{"compound": "fcc platinum", "lab value": "volume = 15.08 Å³/atom (diffraction)", "method": "BLYP", "volume per atom [A^3/atom]": 16.7}
{"compound": "BIn₃N₄", "space_group": "P3m1, trigonal", "method": "r²SCAN", "volume per atom [A^3/atom]": 13.3}
{"compound": "Ti6Ni16Ge7", "space_group": "Fm-3m", "system": "+2.4% biaxial strain in the (110) plane", "method": "GGA-PBEsol", "volume per atom [A^3/atom]": 12.6}
{"compound": "Cu₂GaBiSe₄ (copper gallium bismuth selenide)", "space_group": "I-4, tetragonal", "method": "GGA-PBEsol", "volume per atom [A^3/atom]": 24.3}
{"compound": "AgAu₂CuNa₁₂O₈", "space_group": "Amm2, orthorhombic", "method": "GGA-PBE", "volume per atom [A^3/atom]": 18.3}
{"compound": "AsCsI₂Sr₂", "space_group": "P-6m2, hexagonal", "method": "GGA-PBEsol", "volume per atom [A^3/atom]": 39.5}
{"compound": "aluminium phosphate (AlPO₄)", "space_group": "I-4, tetragonal", "system": "+2% biaxial strain in the (001) plane", "lab value": "unstrained AlPO4 (I-4): volume = 12.94 Å³/atom (diffraction)", "method": "r²SCAN", "volume per atom [A^3/atom]": 15.9}
{"compound": "Co₂Al₅ intermetallic", "space_group": "P6₃/mmc, hexagonal", "lab value": "volume = 13.67 Å³/atom (diffraction)", "method": "GGA-PBEsol", "volume per atom [A^3/atom]": 13.5}
{"compound": "SnGe7", "space_group": "Cm", "system": "at 2 GPa", "method": "GFN1-xTB (tight binding)", "volume per atom [A^3/atom]": 24.5}
{"compound": "Ba₂BiTaO₆ (barium bismuth tantalum oxide)", "space_group": "Pmm2, orthorhombic", "method": "PET-MAD-S 1.6 (machine-learned potential)", "remark": "doubtful: it relaxed to a cell whose proportions differ from the given one's by over 8%", "volume per atom [A^3/atom]": 17.6}
{"compound": "spinel cadmium aluminate", "system": "-0.8% uniaxial strain along [001]", "method": "MACE-MPA-0 (machine-learned potential)", "volume per atom [A^3/atom]": 10.8}
{"compound": "Ti₃WSi₄ (titanium tungsten silicide)", "space_group": "Pmmm, orthorhombic", "method": "GGA-PBE", "volume per atom [A^3/atom]": 14.7}
{"compound": "BaZrGe₂ (barium zirconium germanide)", "space_group": "Pmn2₁, orthorhombic", "system": "+1% uniaxial strain along [010]", "method": "GGA-PBEsol", "volume per atom [A^3/atom]": 24.2}
{"compound": "Mg₃ZnO₄ (magnesium zinc oxide)", "space_group": "P4/mmm, tetragonal", "system": "at 5 GPa", "method": "rigid-ion Morse (force field)", "volume per atom [A^3/atom]": 9.2}
{"compound": "Pd₄Au₃Ag₂In₃ intermetallic", "space_group": "P-3m1, trigonal", "system": "at 12 GPa", "method": "GGA-PBEsol", "volume per atom [A^3/atom]": 15.7}
{"compound": "C₂SiZr", "space_group": "P3m1, trigonal", "method": "GGA-PBE", "volume per atom [A^3/atom]": 13.4}